DFT results

lithium hydrogen tartrate [P2₁]
functional: DFT-r2SCAN
remark: signs depend on the cell's orientation
second-harmonic coefficient (d23): 0.41 pm/V
second-harmonic coefficient (d14): -0.19 pm/V
second-harmonic coefficient (d22): 0.11 pm/V
second-harmonic coefficient (d16): -0.08 pm/V

Na₂C₂O₄N₈·3H₂O [C2]
functional: DFT-r2SCAN
electron Frohlich coupling: 16.9
hole Frohlich coupling: 13.2
mean longitudinal polar phonon: 57 meV

AuSbTe [C2/c]
functional: r2SCAN+rVV10
rms displacement at 298 K (Te, a): 0.100 Å
rms displacement at 298 K (Te, b): 0.110 Å
rms displacement at 298 K (Te, c): 0.095 Å

infinite-layer FeSrO₂, at 300 K
functional: r2SCAN+U
median free path (heat carriers): 9.7 nm
median speed (heat carriers): 3.3 km/s
median lifetime (heat carriers): 3.6 ps

strontium hydride bromide [P4/nmm], at 300 K
functional: DFT-r2SCAN
lattice thermal conductivity: 3.4 W/(m K)
isotopically pure lattice thermal conductivity: 3.5 W/(m K)
lattice thermal conductivity in 100 nm grains: 2.9 W/(m K)
lattice thermal diffusivity: 2.4 mm²/s
isochoric heat capacity: 1.43 MJ/(m³ K)
heat capacity weighted anharmonic linewidth percent of frequency: 2.7

intermetallic Y₂Cu₂In [P4/mbm]
functional: DFT-r2SCAN
remark: without LO-TO splitting
highest zone-center phonon: 196 cm⁻¹

rubidium sodium thorium sulfide (Rb₃NaTh₂S₆) [C2/m], at 600 K
functional: r2SCAN+rVV10
lattice thermal conductivity: 0.84 W/(m K)
isotopically pure lattice thermal conductivity: 0.84 W/(m K)
lattice thermal conductivity in 100 nm grains: 0.73 W/(m K)
lattice thermal diffusivity: 0.60 mm²/s
isochoric heat capacity: 1.40 MJ/(m³ K)
heat capacity weighted anharmonic linewidth percent of frequency: 6.3

tetragonal strontium magnesium tungstate
functional: DFT-r2SCAN
rms displacement along one axis (O, 0 K): 5.9 pm
rms displacement along one axis (O, 300 K): 9.1 pm
rms displacement along one axis (Mg, 0 K): 4.7 pm
rms displacement along one axis (Mg, 300 K): 6.5 pm
rms displacement along one axis (Sr, 0 K): 4.1 pm
rms displacement along one axis (Sr, 300 K): 8.4 pm

NiAs-type nickel bismuthide
functional: PBEsol+SOC
highest phonon energy: 28 meV

BaSb₂O₄ [C2/m]
functional: r2SCAN+rVV10 and r2SCAN
electron Frohlich coupling: 4.46
electron polaron binding: 225 meV
hole Frohlich coupling: 5.04
hole polaron binding: 240 meV
mean longitudinal polar phonon: 46 meV

calcium antimonide [P-3m1], at 300 K
functional: r2SCAN+rVV10
frequency below which heat is carried in 100 nm grains (50%): 46 cm-1
frequency below which heat is carried in 100 nm grains (90%): 103 cm-1

titanium oxide (Ti₉O₁₇) [P-1]
functional: r2SCAN+U
energy above hull: 5 meV/atom
density: 4.23 g/cm³

x-Ca2SiO4 [P21/c]
functional: DFT-r2SCAN
mean phonon frequency (Ca): 225 cm-1
mean phonon frequency (Si): 588 cm-1
mean phonon frequency (O): 459 cm-1

α-sodium antimony disulfide
functional: DFT-r2SCAN
computed least direct gap with spin-orbit coupling: 1.15 eV
observed: NaSbS2 (alloy, Fm-3m): smallest direct gap = 2.0 eV (film, optical absorption)

C8H4CuN2O4 [Pnma]
functional: r2SCAN+rVV10
vibrational free energy (50 K): 169 meV/atom
vibrational free energy (100 K): 168 meV/atom
vibrational free energy (200 K): 162 meV/atom
vibrational free energy (298 K): 151 meV/atom
vibrational free energy (600 K): 96 meV/atom
vibrational free energy (1000 K): -18 meV/atom

CaCoP2O7 [P-1], at 600 K
functional: r2SCAN+U
median free path (heat carriers): 1.5 nm
median speed (heat carriers): 2.7 km/s
median lifetime (heat carriers): 0.58 ps